## In<sub>2</sub>Ga<sub>2</sub>P<sub>3</sub>As (Cmm2)
PET-OMAD-S (machine-learned potential) results
θ<sub>D</sub> from elastic constants: 306.1 K

## B1 indium mononitride, -0.8% isotropic strain within the (110) plane
GGA-PBEsol results
remark: doubtful: the gap is so narrow that the bands may be crossed or inverted
calculated energy band gap: 0.06 eV
measured: unstrained InN (P63mc): band gap = 0.7 eV (approximate)

## Cd8S2Te3Se3 (P1)
GGA-PBEsol results
calculated energy band gap: 0.64 eV

## TiNH (F-43m), +1.5% shear strain between [001] and [110]
HSE results
calculated energy band gap: 1.22 eV

## Mn3Co4Ge2 (P-3m1)
HISS results
calculated energy band gap: 0.00 eV

## Rb<sub>2</sub>RuO<sub>2</sub>Cl<sub>4</sub> (I4/mmm)
HSE results
calculated energy band gap: 3.14 eV

## Cs2NaInBr5Cl (I4mm)
GGA-PBEsol results
enthalpy of formation: -1.57 eV/atom

## PbB<sub>2</sub>SnO<sub>6</sub> (R-3)
HSE results
bulk modulus B: 119 GPa

## gallium monoarsenide, uniaxial strain ε = +1.2% along [111]
DFT-LDA results
V/N: 22.6 Å³/atom
measured: unstrained GaAs (F-43m): volume = 22.59 Å³/atom (diffraction)

## Pt2AgCu5 (P4/mmm)
EAM (force field) results
lowest optical phonon frequency at Γ (imaginary shown as negative): 81.58 cm-1

## Lu2NiZnSi2 (Pmm2)
GGA-PBEsol results
remark: doubtful: it relaxed to a cell whose proportions differ from the given one's by over 8%
bulk modulus B: 101 GPa

## elemental silicon (P2<sub>1</sub>/m)
PET-OMat-S (machine-learned potential) results
isotropic average of the lattice thermal conductivity tensor at 300 K: 51.66 W/(m·K)
mean κ<sub>lat</sub> of the monoisotopic crystal at T = 300 K: 53.40 W/(m·K)
measured: Si (diamond cubic, Fd-3m): thermal conductivity = 150 W/(m K) (300 K)

## WO3 (Pbcn), at 3 GPa
M08-SO results
calculated energy band gap: 5.98 eV
measured: WO3 (P21/c): band gap = 2.6 eV (n-type)

## NaYAs<sub>2</sub>O<sub>7</sub> (C2)
r²SCAN results
remark: doubtful: two programs disagree under PBEsol
shortest As–neighbor distance in the first coordination shell: 1.662 Å

## Ba<sub>2</sub>Cu<sub>2</sub>CoO<sub>2</sub>S<sub>2</sub> (I4/mmm), under 3 GPa
GGA-PBEsol results
net magnetic moment μ: 0.23 μ_B/atom

## hafnium selenide HfSe (P-6m2)
BEEF-vdW results
V/N: 19.6 Å³/atom

## indium sesquioxide (C2/m), uniaxial strain ε = -1.5% along [100]
r2SCAN+D4 results
E<sub>strained</sub> − E<sub>unstrained</sub>: 1.006 meV/atom
σ (uniaxial, tension positive): -1.761 GPa

## TiCo<sub>2</sub>Pt intermetallic (P4/mmm), -2.25% isotropic strain within the (001) plane
WC results
net magnetic moment μ: 0.45 μ_B/atom

## scandium aluminum fluoride Sc<sub>2</sub>AlF<sub>9</sub> (P-3m1)
HSE results
remark: doubtful: it includes the strain energy of another functional's geometry
E<sub>mix</sub> (ref. AlF<sub>3</sub> and ScF<sub>3</sub>, both Pm-3m): -0.538 meV/atom

## Cu<sub>3</sub>AgIn intermetallic (Cm), under 20 GPa
GGA-PBEsol results
V/N: 12.7 Å³/atom

## ZrTiN<sub>2</sub>O (C2/m)
r²SCAN results
lowest optical phonon frequency at Γ (imaginary shown as negative): 148.2 cm-1

## ZnSe (P63/mmc)
WC results
remark: doubtful: it includes the strain energy of another functional's geometry
energy relative to zinc blende: 270.2 meV/atom

## CaGeAs<sub>2</sub>O<sub>8</sub> (C2/m)
mTASK results
calculated lowest direct bandgap: 4.973 eV

## cesium potassium sodium antimonide CsKNaSb (P-3m1)
r²SCAN results
calculated lowest direct bandgap: 0.855 eV

## CoAg<sub>2</sub>Cu intermetallic (P4/mmm)
SCAN results
calculated energy band gap: 0.00 eV

## Ge4SSe2Te (P4mm)
r²SCAN results
electron effective mass m*: 0.21 m₀

## CaZn<sub>2</sub>Ga<sub>4</sub> intermetallic (I4/mmm)
GGA-PBEsol results
average DOS within approximately ±0.2 eV of the Fermi level: 0.297 states/eV per atom

## barium lutetium selenide BaLu<sub>2</sub>Se<sub>3</sub> (P-3m1)
MACE-MPA-0 (machine-learned potential) results
elastic stiffness constant C<sub>44</sub>: 48.50 GPa
Poisson's ratio (Voigt–Reuss–Hill average): 0.280
longitudinal sound velocity v<sub>l</sub> (polycrystalline): 3.722 km s⁻¹
isotropic aggregate V<sub>S</sub>: 2.057 km s⁻¹
θ<sub>D</sub> from elastic constants: 228.5 K

## Nb<sub>4</sub>PdIn intermetallic (P2/m)
PET-OMat-S (machine-learned potential) results
V/N: 18.2 Å³/atom

## Rb<sub>2</sub>Mg<sub>2</sub>SbBi (P4mm)
r²SCAN results
electron effective mass m*: 0.13 m₀

## AgF2H (P63/mmc)
r2SCAN+D3(BJ) results
V/N: 13.8 Å³/atom

## barium calcium iridium germanide BaCaIr<sub>2</sub>Ge<sub>6</sub> (Amm2)
GGA-PBEsol results
V/N: 20.0 Å³/atom